rev-vdW-DF2 run on trigonal Ge2Te3Br4 in P-3m1, trigonal finished: formation energy from the elements = -0.35 eV atom⁻¹
vdW-DF-cx run on tetragonal PdLiH in P4/mmm, tetragonal finished: volume = 9.9 Å^3/atom
DFT-r2SCAN run on CsHg2 in Imma finished: r2SCAN plasma frequency = 2.72 eV, electrical resistivity due to phonon scattering at 77 K, calculated with Ziman's formula and the r2SCAN functional = 20.66 uOhm cm, temperature coefficient of resistivity (TCR) due to electron-phonon scattering at room temperature, calculated with r2SCAN = 0.34 % per K, r2SCAN Drude scattering time τ at room temperature = 7.9 fs, ratio of the resistivity along the least conductive direction to that along the most conductive = 1.48, lowest principal resistivity ρ_min at room temperature (phonon scattering only) = 71.02 uOhm cm
HSE06 with spin-orbit coupling run on enargite-type copper selenophosphate finished: computed energy band gap = 1.02 eV [experiment: band gap = 1.35 eV (optical band gap)]
r²SCAN+rVV10 run on NaTlB2S6 in P-1 finished: crystallographic density D_x = 3.57 g cm⁻³, energy above the convex hull of competing phases = 22 meV per atom, atomization energy per atom = 4.03 eV atom⁻¹
DFT-r2SCAN run on BaAu4 in Cmcm finished: computed energy band gap = 0.00 eV
r²SCAN+rVV10 run on orthorhombic Mg4NF5 in Cmmm, orthorhombic finished: volume = 10.8 Å^3/atom
DFT-r2SCAN run on tetragonal magnesium thioindate in P4122, tetragonal finished: formation energy from the elements = -1.04 eV atom⁻¹